IrLi₂P (No. 194) | r2SCAN | bulk modulus B0: 78 GPa
BaPtF6 (R-3) | r²SCAN+rVV10 | crystal density: 6.72 g/cm3 | energy above the convex hull of competing phases: -216 meV per atom | atomisation energy per atom: 4.42 eV atom⁻¹
CsF₆Fe₃O₆Se₂ (No. 164) | r²SCAN+U (remark: the magnetic order is undecided) | maximum magnetic moment on an individual atom: 4.07 Bohr magnetons | saturation magnetization: 0.21 T | lowest energy among non-FM spin configurations, referenced to FM: -97 meV per magnetic atom
Li₃MgO₅Ta (No. 2) | PBE | theoretical bandgap: 4.23 eV
BaGe₂P₂ (No. 105) | r2SCAN | volume: 25.1 A^3/atom; vs expt.: volume = 24.66 Å³/atom (diffraction)
Mn₃O₆W (No. 146) | PBE | maximum magnetic moment on an individual atom: 3.93 Bohr magnetons | saturation magnetization: 0.00 T | lowest energy among non-FM spin configurations, referenced to FM: -119 meV per magnetic atom; vs expt.: ordered moment = 4.4 μB (Ni3TeO6-type, for Mn, 5 K, neutron powder diffraction)
Cl₄I₃SbTi (No. 148) | r²SCAN+D4 | volume: 37.0 A^3/atom
CuO₇Rb₄Si₂ (No. 2) | r2SCAN | volume: 18.5 A^3/atom
STaTi (No. 129) | r²SCAN+rVV10 | formation enthalpy: -1.05 eV atom⁻¹
Au₃HgRb₂ (No. 51) | r2SCAN | volume: 29.3 A^3/atom
Mo₃NaTe₃ (No. 176) | r²SCAN+rVV10 | net magnetic moment μ: 0.00 Bohr magnetons per atom
CuF₆Np (No. 87) | r2SCAN | volume: 17.6 A^3/atom
La3Ta4N3 (P4/nmm) | r2SCAN | crystal density: 10.56 g/cm3 | atomisation energy per atom: 6.63 eV atom⁻¹ | total density of states (TDOS) at EF: 0.60 per eV per atom
YSeF (yttrium selenide fluoride) (No. 62) | r2SCAN | volume: 21.5 A^3/atom; vs expt.: volume = 21.28 Å³/atom (diffraction)
monoclinic yttrium nickelate | r²SCAN+U | volume: 10.6 A^3/atom
Mn2ClF3 (Imm2) | r²SCAN+U | theoretical bandgap: 3.64 eV